According to SevenNet-0 (machine-learned potential), a silicon-for-nitrogen substitution (Si_N) (site 5 of 6) in Al5GaN6 (P3m1, #156) (1 in 24) has a substitution energy of 6.58 eV.
At the r2SCAN meta-GGA level, a selenium-for-chlorine substitution (Se_Cl) in a sheet of CrOCl (25% Se) shows a net spin moment of the cell of 11 μB and a largest spin moment on one atom of 2.863 μB.
At the HSE06 hybrid DFT level, a neutral scandium-on-indium antisite (Sc_In) in InSc2N3 (P-3m1, #164) (36-atom cell) shows a calculated widest gap near the Fermi level of 1.618 eV and a calculated gap between filled and empty levels of 1.618 eV.
At the PBE0@PBE level, an atomically thin sheet of α-HfNCl (1 layer) shows a calculated smallest direct gap of 4.042 eV. Experimentally, bulk HfNCl (R-3m) has a smallest direct gap of 4.0 eV (powder, optical spectroscopy).
At the DFT (PBEsol) level, a neutral B interstitial in Mo2CuAl5 (P4/mmm) (32-atom cell) shows a largest shift of a host atom of 0.148 Å.
According to HSE06@PBE, the (010) TeO2 surface (P2_12_12_1, #19) (9.9 Å film) has an ionization energy of 6.49 eV.
According to r2SCAN meta-GGA, the (110) beta-cristobalite SiO2 surface (I-42d, #122) (7.1 Å film) has a surface energy of 2.19 J/m2. In the lab, SiO2 (amorphous) shows a mean surface energy of 0.26 J/m² (296 K, total surface energy, anhydrous, heat of solution).
According to r2SCAN meta-GGA, a neutral Sr vacancy in cubic perovskite SrCrO3 (Pm-3m) (40-atom cell, from the pure elements) (remark: doubtful: it includes the strain energy of another functional's geometry) has a formation energy of 8.23 eV.
According to PW91, a neutral gallium-on-gold antisite (Ga_Au) in GaAuO2 (P6_3/mmc, #194) (32-atom cell, from the pure elements) (remark: doubtful: it includes the strain energy of another functional's geometry) has a formation energy of -1.26 eV.
At the DFT (PBE) level, the (001) γ-AlLiO2 surface (6.3 Å film) shows a mean distance to the nearest neighbour of 1.748 Å, a distance between the film's outermost nuclei of 4.931 Å and a shortest distance between two atoms of 1.677 Å.
According to DFT (PBEsol), the (11-20) Cd5SeTe4 surface (R3m, #160) (9.1 Å film) has a mean distance to the nearest neighbour of 2.719 Å, a distance between the film's outermost nuclei of 7.457 Å and a shortest distance between two atoms of 2.585 Å.
At the DFT (PBEsol) level, a sheet of Ga2TeSe (remark: doubtful) shows an electron affinity of 4.07 eV.
According to WC, the (100) CoVSi surface (Pnma, #62) (11.8 Å film) (remark: doubtful: it includes the strain energy of another functional's geometry) has a surface energy of 3.56 J/m2.
According to DFT-LDA, fcc In has a density of states within about 0.2 eV of the Fermi level of 0.436 states/eV per atom and a mean Fermi velocity of 14.24 10⁵ m/s.
According to DFT-LDA, a sheet of WSSe (R3m) (2 layers) has a calculated smallest direct gap of 1.106 eV. Experiment gives WSSe (alloy, P63/mmc) an optical gap of 1.77 eV (1 layer, micro-photoluminescence peak).
According to DFT (PBEsol), the (110) CoScTe surface (F-43m, #216) (8.4 Å film) has an electron affinity of 3.49 eV.
At the r2SCAN meta-GGA level, the (010) surface of InGaAlP3 (Imm2) (4.0 Å film) shows an ionization energy of 5.75 eV.
At the SevenNet-0 (machine-learned potential) level, PbF2 (P4_12_12, #92) (remark: doubtful: it relaxed to a cell whose proportions differ from the given one's by over 8%) shows a volume of 20.4 Å³/atom. When PbF2 (Fm-3m) is measured, the volume is 17.38 Å³/atom (diffraction).
At the DFT (PBEsol) level, the (11-20) 211 MAX phase AlZr2C surface (4.9 Å film) shows a calculated band gap of 0.00 eV.
At the optB88-vdW level, the (100) surface of anatase TiO2 (I41/amd) (3.8 Å film) shows an electron affinity of 5.14 eV. Experiment gives TiO2 (anatase, I41/amd) an electron affinity of 4.1 eV (conduction band minimum relative to vacuum).
At the DFT (PBE) level, Li4Mg2AuGa (R3m) shows a density of states within about 0.2 eV of the Fermi level of 0.316 states/eV per atom.
According to DFT (PBEsol), B1 CaS has a lattice constant a of 5.631 Å, a density of 2.683 g/cm³, a mean distance to the nearest neighbour of 2.816 Å and a mean distance from S to its 6 nearest neighbours of 2.816 Å. In the lab, it shows a = 5.69 Å (cubic) and a density of 2.59 g/cm³ (oldhamite, calculated from X-ray cell).
At the PBE+D3(BJ) level, an atomically thin sheet of Sn3SiS8 (C2/m, #12) (2 layers) shows a mean distance to the nearest neighbour of 2.442 Å, a height between the outermost atoms of 8.829 Å and a mean spacing of the layers of 5.829 Å.
According to r2SCAN meta-GGA, a neutral Ag-on-Cu antisite in Li4AgCuBi2 (R3m) (32-atom cell, from the pure elements) has a formation energy of -0.26 eV.
At the DFT-LDA level, the (010) CrVAs2 surface (Pmc2_1, #26) (6.2 Å film) shows a density of states within about 0.2 eV of the Fermi level of 0.903 states/eV per atom.
At the DFT (PBEsol) level, In2Al2N3P (Cm) shows a volume of 15.0 Å³/atom.
At the DFT (PBEsol) level, the (10-11) CdIr4 surface (R-3m, #166) (7.1 Å film) shows a work function of 4.93 eV.
At the r2SCAN meta-GGA level, ZrHfCo4Si4 (C2/m, #12) shows a density of states within about 0.2 eV of the Fermi level of 0.429 states/eV per atom.
According to DFT (PBE), B4P3N (Pm-3m, #221) (remark: doubtful: the cell and its end members may not have kept one structure) has an energy of mixing from BP and BN in the Fm-3m structure of 284.0 meV/atom.
According to DFT (PBEsol), Nb2LiNaO6 (R3, #146) has an energy of mixing from NaNbO3 and LiNbO3 in the R-3 structure of 9.122 meV/atom.
According to DFT (PBEsol), ZrHf3Sr4O12 (P4/m, #83) has an energy of mixing from SrHfO3 and SrZrO3 in the I4/mcm structure of 0.248 meV/atom.
According to r2SCAN meta-GGA, TaNbP2 (Imm2) has a density of states within about 0.4 eV of the Fermi level of 0.233 states/eV per atom.